Compound, Symmetry, Case, measured, Theory, Result
K₂SeBr₆, No. 225, uniaxially strained by -1% along [111], "unstrained K2SeBr6 (K2PtCl6 type, Fm-3m): a = 10.36 Å", r²SCAN, lattice constant a 10.47 Å; density 3.681 g/cm³; mean distance to the nearest neighbour 2.823 Å; shortest distance from Br to its first shell of neighbours 2.577 Å; longest distance from Br to its first shell of neighbours 2.577 Å; mean transverse strain 0.230 %
TaOS, No. 65, under an applied pressure of 6 GPa, -, PBE, lattice constant a 6.709 Å; lattice constant b 8.494 Å; lattice constant c 3.181 Å; density 8.391 g/cm³; mean distance to the nearest neighbour 2.172 Å; shortest distance from Ta to its first shell of neighbours 2.041 Å
FeCo₂, No. 12, -1.5% (001) biaxial strain, -, PBEsol, lattice constant a 8.030 Å; lattice constant b 2.427 Å; lattice constant c 7.189 Å; density 9.129 g/cm³; mean distance to the nearest neighbour 2.396 Å; shortest distance from Fe to its first shell of neighbours 2.396 Å
ZrMoN₂, No. 156, -, -, r²SCAN, lattice constant a 2.986 Å; lattice constant c 17.33 Å; density 8.013 g/cm³; mean distance to the nearest neighbour 2.231 Å
Ta₃SbO₁₀, No. 25, uniaxially strained by +1.2% along [001], -, PBEsol, lattice constant a 3.827 Å; lattice constant b 3.853 Å; lattice constant c 13.18 Å; density 7.043 g/cm³; mean distance to the nearest neighbour 1.934 Å; shortest distance from O to its first shell of neighbours 1.877 Å
LaLuAl₂O₆, No. 44, -0.5% (100) biaxial strain, -, PBEsol, lattice constant a 5.297 Å; lattice constant b 7.417 Å; lattice constant c 5.261 Å; density 7.452 g/cm³; mean distance to the nearest neighbour 1.968 Å; shortest distance from La to its first shell of neighbours 2.315 Å
Nb₄VN₅, No. 187, -1% (0001) biaxial strain, -, PBEsol, lattice constant a 2.870 Å; lattice constant c 14.10 Å; density 8.132 g/cm³; mean distance to the nearest neighbour 2.166 Å; shortest distance from Nb to its first shell of neighbours 2.193 Å; longest distance from Nb to its first shell of neighbours 2.199 Å
Cu, -, uniaxially strained by +2% along [111], "unstrained Cu (cubic, Fm-3m): density = 8.93 g/cm³ (298 K); unstrained Cu (fcc, Fm-3m): a = 3.61 Å (298 K)", PBEsol, lattice constant a 3.575 Å; density 9.242 g/cm³; mean distance to the nearest neighbour 2.507 Å; shortest distance from Cu to its first shell of neighbours 2.507 Å; longest distance from Cu to its first shell of neighbours 2.549 Å; mean transverse strain -0.475 %
Y₂Sc₂InN₅, No. 160, +1% (0001) biaxial strain, -, PBEsol, lattice constant a 3.348 Å; lattice constant c 39.81 Å; density 5.836 g/cm³; mean distance to the nearest neighbour 2.325 Å; shortest distance from N to its first shell of neighbours 2.264 Å; longest distance from N to its first shell of neighbours 2.411 Å
TlNiO₂F₂, No. 11, -, -, PBE+U, lattice constant a 5.886 Å; lattice constant b 3.769 Å; lattice constant c 6.851 Å; β of the conventional cell 103.6 °
ZrMoSe₃Te, No. 156, -1.6% (0001) biaxial strain, -, r2SCAN+rVV10, lattice constant a 3.466 Å; lattice constant c 13.59 Å; density 6.482 g/cm³; mean distance to the nearest neighbour 2.643 Å; shortest distance from Te to its first shell of neighbours 2.918 Å; longest distance from Te to its first shell of neighbours 2.918 Å
CdZn₂O₃, No. 8, +1.2% (001) biaxial strain, -, PBEsol, lattice constant a 17.56 Å; lattice constant b 3.354 Å; lattice constant c 5.785 Å; density 6.024 g/cm³; mean distance to the nearest neighbour 2.007 Å; shortest distance from O to its first shell of neighbours 1.938 Å
Chevrel phase LuMo₆S₈, -, +2.4% (0001) biaxial strain, "unstrained LuMo6S8 (rhombohedral, R-3): a = 9.08, c = 11.15 Å (hexagonal axes)", LDA, lattice constant a 9.103 Å; lattice constant c 10.98 Å; density 6.366 g/cm³; mean distance to the nearest neighbour 2.409 Å; shortest distance from S to its first shell of neighbours 2.382 Å; longest distance from S to its first shell of neighbours 2.565 Å
Ca₅Ni₁₄B₁₀, No. 69, -, -, PBE, lattice constant a 5.022 Å; lattice constant b 8.836 Å; lattice constant c 29.27 Å
InGaAlN₃, No. 8, +1.5% (001) biaxial strain, -, PBEsol, lattice constant a 12.30 Å; lattice constant b 3.313 Å; lattice constant c 7.693 Å; density 5.578 g/cm³; mean distance to the nearest neighbour 1.952 Å; shortest distance from N to its first shell of neighbours 1.881 Å
GaAl₃O₆, No. 8, -, -, PBE, lattice constant a 12.05 Å; lattice constant b 2.966 Å; lattice constant c 5.731 Å; density 4.125 g/cm³; mean distance to the nearest neighbour 1.832 Å; β of the conventional cell 104.1 °
Tb₃Fe₂Si₇, No. 65, -, -, PBE, lattice constant a 4.028 Å; lattice constant b 24.55 Å; lattice constant c 4.099 Å
Gd₃Cu₃Sb₄, No. 220, -, -, PBE+U, lattice constant a 9.671 Å
BaSrHfNbO₆, No. 216, -, -, PBE, lattice constant a 8.256 Å; density 6.991 g/cm³; mean distance to the nearest neighbour 2.220 Å
Ag₃Cu₃N₂, No. 115, uniaxially strained by -0.75% along [110], -, PBE, lattice constant a 4.089 Å; lattice constant c 8.163 Å; density 6.598 g/cm³; mean distance to the nearest neighbour 2.007 Å; shortest distance from Cu to its first shell of neighbours 1.898 Å; longest distance from Cu to its first shell of neighbours 2.044 Å
Pb₂Si₃C₄Ge, No. 156, +0.75% (0001) biaxial strain, -, rev-vdW-DF2, lattice constant a 3.221 Å; lattice constant c 17.09 Å; density 6.701 g/cm³; mean distance to the nearest neighbour 2.080 Å; shortest distance from Si to its first shell of neighbours 1.854 Å; longest distance from Si to its first shell of neighbours 1.955 Å
Hf₂SnSiO₈, No. 119, +2% (001) biaxial strain, -, r²SCAN, lattice constant a 6.812 Å; lattice constant c 6.299 Å; density 7.178 g/cm³; mean distance to the nearest neighbour 1.845 Å; shortest distance from Sn to its first shell of neighbours 1.922 Å; longest distance from Sn to its first shell of neighbours 1.922 Å
K₂MnVF₈, No. 13, -, -, PBE+U, lattice constant a 7.730 Å; lattice constant b 6.033 Å; lattice constant c 10.99 Å; β of the conventional cell 134.2 °
Ge₃Sb₂Se₃Te₃, No. 12, +1.6% (001) biaxial strain, -, PBEsol, lattice constant a 13.25 Å; lattice constant b 5.831 Å; lattice constant c 8.112 Å; density 6.089 g/cm³; mean distance to the nearest neighbour 2.796 Å; shortest distance from Te to its first shell of neighbours 2.877 Å
Ti₂MoAlC₂, No. 186, -1% (11-20) biaxial strain, -, r²SCAN, lattice constant a 3.024 Å; lattice constant c 18.34 Å; density 5.505 g/cm³; mean distance to the nearest neighbour 2.201 Å; shortest distance from C to its first shell of neighbours 2.061 Å; longest distance from C to its first shell of neighbours 2.194 Å
TiVCo₂Si₂, No. 26, uniaxially strained by +1.2% along [001], -, PBE, lattice constant a 3.613 Å; lattice constant b 6.858 Å; lattice constant c 6.095 Å; density 6.000 g/cm³; mean distance to the nearest neighbour 2.359 Å; shortest distance from Co to its first shell of neighbours 2.240 Å
Ta₂Nb₃As₅, No. 12, under an applied pressure of 6 GPa, -, r²SCAN, lattice constant a 12.50 Å; lattice constant b 3.393 Å; lattice constant c 9.175 Å; density 9.381 g/cm³; mean distance to the nearest neighbour 2.557 Å; shortest distance from Ta to its first shell of neighbours 2.506 Å
zinc-blende HgSe, F-43m, -2.4% biaxial strain in the (111) plane, "unstrained HgSe (F-43m): a = 6.08 Å; unstrained HgSe (sphalerite, F-43m): density = 8.239 g/cm³ (298 K, X-ray density)", r²SCAN, lattice constant a 6.133 Å; density 8.060 g/cm³; mean distance to the nearest neighbour 2.650 Å; shortest distance from Hg to its first shell of neighbours 2.650 Å; longest distance from Hg to its first shell of neighbours 2.660 Å; strain normal to the (111) plane 2.292 %
BiSbI₆, -, sheet, -, PBEsol, lattice constant a 7.507 Å; mean distance to the nearest neighbour 3.022 Å; height between the outermost atoms 3.573 Å
AlBN₂, No. 156, -1.5% (0001) biaxial strain, -, PBEsol, lattice constant a 2.808 Å; lattice constant c 4.694 Å; density 3.408 g/cm³; mean distance to the nearest neighbour 1.633 Å; shortest distance from N to its first shell of neighbours 1.518 Å; longest distance from N to its first shell of neighbours 1.890 Å
Cu₆SeO₅, No. 156, under an applied pressure of 1.5 GPa, -, PBE, lattice constant a 3.270 Å; density 5.719 g/cm³; mean distance to the nearest neighbour 1.902 Å; mean distance from the O site to its first shell of neighbours 2.129 Å
Ti₂N₂O, No. 36, uniaxially strained by +1% along [100], -, PBEsol, lattice constant a 10.12 Å; lattice constant b 5.950 Å; lattice constant c 5.407 Å; density 2.850 g/cm³; mean distance to the nearest neighbour 1.846 Å; shortest distance from Ti to its first shell of neighbours 1.816 Å